Simulation summary

Formula, Space group, System, Method, Remark, Result, experiment
iron diiodide, -, "2D slab, biaxially strained in plane by +2.4%", GGA-PBE, -, E_vac − EF 5.09 eV, -
rhombohedral Al2PAs, No. 160, "under biaxial strain of +2% in the (0001) plane, other dimensions fixed", PET-MAD-S 1.6 (machine-learned potential), -, E_strained − E_unstrained 9.461 meV/atom; average in-plane stress (tensile positive) 3.359 GPa, -
trigonal CdZnTe2, No. 164, -, rev-vdW-DF2, without LO-TO splitting, maximum zone-center phonon frequency (no LO-TO splitting) 165 cm⁻¹, -
Hf2Zr3S10, -, "2D slab, biaxially strained in plane by -2.4%", GGA-PBE, -, E_strained − E_unstrained 13.44 meV/atom; avg. in-plane σ2D (tension > 0) -2.426 N/m, -
orthorhombic zirconium orthogermanate, No. 65, at 3 GPa, GW (G₀W₀@PBE), -, calculated band gap Eg 2.90 eV, -
HfMoSe2Te2, -, 2D slab, HSE06 hybrid DFT, "doubtful: differences from other cells or methods may come from unequal k-meshes, smearings or other settings", largest local magnetic moment (spin contribution) 1.645 μ_B, -
tetragonal ScAlAs2, No. 123, -, GGA-PBEsol, -, average band velocity magnitude at EF 5.923 10⁵ m/s; G_VRH 44.21 GPa; Young's modulus E in the Hill approximation 113.5 GPa; elastic stiffness constant C11 155.6 GPa; elastic stiffness constant C12 73.79 GPa; elastic stiffness constant C13 40.00 GPa, -
orthorhombic Mn3Co3Sn2, No. 38, "under biaxial strain of -3% in the (001) plane, other dimensions fixed", GGA-PBE, -, average distance from each atom to its closest neighbor 2.496 Å; d_min(Co–first shell) 2.446 Å; maximum distance from Co to its first-shell neighbors 2.904 Å, -
monoclinic Ga4Te2SeS, No. 6, -, GGA-PBE, -, effective mass of electrons 0.33 m0, -
NaCl-type magnesium telluride, -, "(001) biaxial strain, ε = +1%", PET-OMAD-S+D3(BJ) (machine-learned potential), -, volume per atom 24.9 Å³ per atom, unstrained MgTe (P63mc): volume 32.42 Å³/atom (diffraction)
tetragonal BaNi2As2, No. 139, [110] axis strained uniaxially by +2.4%, GGA-PBEsol, -, avg. transverse strain εT -0.993 %, -
monoclinic PdWSe4, No. 10, -, r2SCAN+rVV10, -, D(E) averaged from about 0.2 eV below to about 0.2 eV above EF 0.550 states/eV per atom, -
orthorhombic SnGeSi2O8, No. 47, -, MACE-MPA-0 (machine-learned potential), without LO-TO splitting, maximum zone-center phonon frequency (no LO-TO splitting) 907 cm⁻¹, -
PbCaFeBiO6, F-43m, -, vdW-DF-cx, doubtful, D(E) averaged from about 0.2 eV below to about 0.2 eV above EF 0.214 states/eV per atom; electron spin polarization in an energy window around EF -80.95 %, -
3R-tungsten(IV) sulfide, No. 160, at 0.5 GPa, PBE+D3(BJ), -, ΔV/V -0.964 %, -
KLi2AsO4, I-42m, -, SevenNet-l3i5 (machine-learned potential), -, lowest optical phonon frequency at Γ (imaginary shown as negative) 146.9 cm⁻¹, -
orthorhombic Pb3TiZr2O9, No. 65, -, r2SCAN meta-GGA, doubtful, effective mass of electrons 0.72 m0, -
Ba2ZrPbO6, P4/mmm, -1% uniaxial strain along [001], r2SCAN meta-GGA, -, effective mass of electrons 0.23 m0, -
tetragonal GaAlN2, No. 123, "(001) biaxial strain, ε = -0.8%", SCAN, -, volume per atom 8.8 Å³ per atom, -
cubic FeCoZnSi, No. 216, at 6 GPa, PW91, -, electronic DOS g(EF) 1.321 states/eV per atom; average band velocity magnitude at EF 2.110 10⁵ m/s; electron spin polarization in an energy window around EF -69.43 %; largest local magnetic moment (spin contribution) 2.257 μ_B, -
monoclinic ZrTi3Si4, No. 11, [010] axis strained uniaxially by +2.25%, PET-MAD-S 1.6 (machine-learned potential), -, volume per atom 15.7 Å³ per atom, -
orthorhombic NbW5, No. 65, -, DFT-LDA, -, D_calc 17.80 g/cc; average distance from each atom to its closest neighbor 2.718 Å; a-axis lattice constant 3.157 Å; unit cell dimension b 13.40 Å; length of lattice vector c 4.466 Å; average nearest-neighbor distance at the 8-coordinate W site 2.732 Å, -
orthorhombic Sc3TaO7, No. 20, "(010) biaxial strain, ε = -0.8%", MACE-MPA-0+D3(BJ) (machine-learned potential), -, volume per atom 11.6 Å³ per atom, -
AlB2-type yttrium diboride, -, -, rSCAN, -, D(E) averaged from about 0.2 eV below to about 0.2 eV above EF 0.284 states/eV per atom; average band velocity magnitude at EF 6.573 10⁵ m/s, -
orthorhombic KBiHf2O6, No. 38, -, GGA-PBEsol, -, calculated Eg^dir 3.909 eV, -
orthorhombic HfZr2SiO8, No. 21, -, r2SCAN meta-GGA, -, D_calc 5.663 g/cc; average distance from each atom to its closest neighbor 1.913 Å; a-axis lattice constant 5.449 Å; unit cell dimension b 10.16 Å; length of lattice vector c 5.476 Å; average nearest-neighbor distance at the 6-coordinate Si site 1.829 Å, -
SnSiO4, Cmmm, -, GGA-PBEsol, -, a-axis lattice constant 6.278 Å; unit cell dimension b 6.436 Å; length of lattice vector c 2.956 Å; D_calc 5.860 g/cc; average distance from each atom to its closest neighbor 1.844 Å; d_min(Si–first shell) 1.770 Å, -
monoclinic Nb3CN2, No. 12, [001] axis strained uniaxially by +2.4%, r2SCAN meta-GGA, -, a-axis lattice constant 16.26 Å; unit cell dimension b 3.111 Å; length of lattice vector c 5.578 Å; D_calc 7.988 g/cc; average distance from each atom to its closest neighbor 2.193 Å; d_min(C–first shell) 2.178 Å, -
rhombohedral ScGaZnO4, No. 160, -, PBEsol+D3(BJ), -, lowest optical phonon frequency at Γ (imaginary shown as negative) 99.86 cm⁻¹, -
rhombohedral In3Al2As2Sb3, No. 160, "(0001) biaxial strain, ε = +1%", GGA-PBE, -, E_strained − E_unstrained 1.791 meV/atom; average in-plane stress (tensile positive) 0.921 GPa, -
orthorhombic MnSnO4, No. 65, -, GGA-PBE, -, E_form -1.60 eV/atom, -
cubic bismuth sesquioxide, No. 227, "(111) biaxial strain, ε = -0.5%", r2SCAN+D3(BJ), -, a-axis lattice constant 11.16 Å; D_calc 8.908 g/cc; average distance from each atom to its closest neighbor 2.117 Å; d_min(O–first shell) 2.117 Å; maximum distance from O to its first-shell neighbors 2.118 Å; εzz (z normal to the (111) plane) 0.334 %, "unstrained Bi2O3 (bismite, P21/c): density 9 g/cm³"